At the r2SCAN meta-GGA level, HfCoGa2 (Cmcm) shows a volume of 14.9 Å³ per atom. In the lab, HfCoGa2 (I4mm) shows a volume of 15.17 Å³/atom (diffraction).
According to DFT-LDA, Hf4Zr2InBi2 (No. 38) has a volume of 22.0 Å³ per atom.
According to DFT (PBEsol), Ag2Cu2O3 (No. 141) (remark: doubtful) has a volume of 13.0 Å³ per atom. When it is measured, the volume is 13.22 Å³/atom (diffraction).
According to vdW-DF2, ordered Ta0.5Nb0.5N (No. 44) (-3% biaxial strain parallel to (001)) has a volume of 11.1 Å³ per atom.
At the r2SCAN+D3(BJ) level, Sc2Si4O11 (No. 2) shows a volume of 14.3 Å³ per atom.
According to WC, Li3Zn (Fm-3m) has a volume of 15.3 Å³ per atom.
According to HSE06 hybrid DFT, Ta2W3Ti2 (No. 166) has a volume of 16.5 Å³ per atom.
At the SevenNet-l3i5 (machine-learned potential) level, Ba2SrSn2O7 (No. 139) (pressurized to 10 GPa) shows a volume of 14.6 Å³ per atom.
At the DFT (PBEsol) level, Ag6SnSO8 (I41/amd) (-1% biaxial strain in the (110) plane) shows a volume of 14.0 Å³ per atom.
At the r2SCAN meta-GGA level, BaAgN (No. 15) (+2.4% strain applied along the [010] axis) shows a volume of 22.9 Å³ per atom.
According to SevenNet-l3i5 (machine-learned potential), Pb2Hg2S3Te (No. 47) has a volume of 26.6 Å³ per atom.
According to r2SCAN meta-GGA, MnRu3Co (No. 107) (remark: not the ground state; doubtful) has a volume of 13.2 Å³ per atom.
At the rVV10 level, C10H6B2F4N4 (No. 12) shows a volume of 10.3 Å³ per atom. As measured, it has a volume of 10.73 Å³/atom (150 K, diffraction).
According to HSE06 hybrid DFT, Ca2ScAgS4 (No. 10) (+2.4% strain applied along the [100] axis) has a volume of 21.4 Å³ per atom.
According to r2SCAN+SOC, CaInSn (P63/mmc) (at 1 GPa) has a volume of 26.3 Å³ per atom.
At the r2SCAN meta-GGA level, PbSnO3 (R-3c) (at 6 GPa) shows a volume of 13.1 Å³ per atom. Measurements on PbSnO3 (Fd-3m) at ambient pressure find a volume of 15.39 Å³/atom (diffraction).
According to SevenNet-0 (machine-learned potential), In5N2P2Sb (No. 160) has a volume of 23.3 Å³ per atom.
At the r2SCAN+D3(BJ) level, C6H12Bi2O8 (No. 2) shows a volume of 11.5 Å³ per atom.
At the r2SCAN meta-GGA level, ordered Si0.5Ge0.5S2 (No. 1) shows a volume of 23.2 Å³ per atom.
At the rVV10 level, C13H9BrN2O2S (No. 14) shows a volume of 10.7 Å³ per atom. Experiment gives it a volume of 11.37 Å³/atom (294 K, diffraction).
According to N12, YAgAl (P-6m2) has a volume of 21.1 Å³ per atom.
At the DFT (PBEsol) level, Sn6SiO8 (No. 216) shows a volume of 18.1 Å³ per atom. When Sn6SiO8 (P63mc) is measured, the volume is 18.77 Å³/atom (diffraction).
At the r2SCAN meta-GGA level, MnCo2Pd (No. 156) shows a volume of 13.0 Å³ per atom.
At the PET-OMat-S (machine-learned potential) level, anatase titanium dioxide (-1% biaxial strain parallel to (001)) shows a volume of 11.7 Å³ per atom. In experiments on unstrained TiO2 (I41/amd), the volume is 11.17 Å³/atom (diffraction).
According to PET-OMat-S (machine-learned potential), TaCo (No. 62) has a volume of 14.4 Å³ per atom.
According to r2SCAN meta-GGA, Cs2CaZn2S4 (C2/m) (+2% uniaxial strain along [010]) has a volume of 27.0 Å³ per atom.
At the vdW-DF2 level, Sr2CuZn2Sb3 (No. 194) (pressurized to 0.5 GPa) shows a volume of 29.7 Å³ per atom.
At the HSE06 hybrid DFT level, B4BiAsSb2 (No. 38) shows a volume of 17.3 Å³ per atom.
According to DFT (PBEsol), Co2IrNi3Ga2 (No. 115) (-0.75% biaxial strain parallel to (001)) has a volume of 11.5 Å³ per atom.
According to PET-OMat-S (machine-learned potential), ZnSc2GeN4 (I-42m) has a volume of 13.3 Å³ per atom.
At the vdW-DF-cx level, CoPtNi2Si4 (No. 6) shows a volume of 12.8 Å³ per atom.
At the PET-OMat-S (machine-learned potential) level, MgFeIr2 (No. 225) shows a volume of 14.2 Å³ per atom.